PBE+U gives MnAu₂F₈ (manganese gold fluoride) (P2₁/c) a largest on-site spin moment of 4.630 μB.
PBE+U predicts that KNa₇Ni₂O₆ (potassium sodium nickel oxide) (C2/m) has a largest on-site spin moment of 1.630 μB.
In the lab, MnO (Fm-3m) shows an ordered moment of 5 μB (for Mn, neutron diffraction). PBE predicts that MnO (manganese(II) oxide) (Pmc2₁) has a largest on-site spin moment of 4.657 μB.
PBE+U predicts that Ag₅MnF₈ (silver manganese fluoride) (P1̄) has a largest on-site spin moment of 3.880 μB.
PBEsol+U predicts that EuPbS₂ (europium lead sulfide) (R3̄m) has a largest on-site spin moment of 6.848 μB.
HSE06 predicts that Ba₂SnRuO₆ (barium tin ruthenium oxide) (Fm3̄m) has a largest on-site spin moment of 1.139 μB.
HSE06 predicts that a sheet of FeBr2 (+2% biaxial strain in its plane) has a largest on-site spin moment of 3.627 μB.
In the lab, unstrained AgCrS2 (R3m) shows an ordered moment of 2.66 μB (for Cr, 1.5 K, neutron powder diffraction). PBEsol predicts that AgCrS2 (R3m) (+2% biaxial strain in the (0001) plane, other dimensions held) has a largest on-site spin moment of 2.653 μB, a strain energy of 7.564 meV atom⁻¹ and an average of the two in-plane principal stresses (tension taken as positive) of 3.333 GPa.
PBE+U predicts that Li2CaMn3O8 (R-3m) has a largest on-site spin moment of 3.144 μB.
r2SCAN predicts that NiO₁₂Si₄Y₂ (C2/m) has a largest on-site spin moment of 1.730 μB.
LDA gives kalininite (zinc thiochromite) a largest on-site spin moment of 2.764 μB.
In experiments on NiWO4 (P2/c), the ordered moment is 2.25 μB (for Ni, by neutron diffraction, on a single crystal). BLYP predicts that NiWO4 (P2/c) (-1.2% uniaxial strain along [100]) has a largest on-site spin moment of 1.551 μB.
PBE+U predicts that FGdMoO₄ (P2₁/c) has a largest on-site spin moment of 6.840 μB.
PBE+U gives NiO₁₀P₂V₂ (P2₁/c) a largest on-site spin moment of 1.800 μB.
PBE gives Ti3VO8 (P-4m2) a largest on-site spin moment of 0.955 μB.
PBE+U gives GdOs2Pd2B4 (P42) a largest on-site spin moment of 6.890 μB.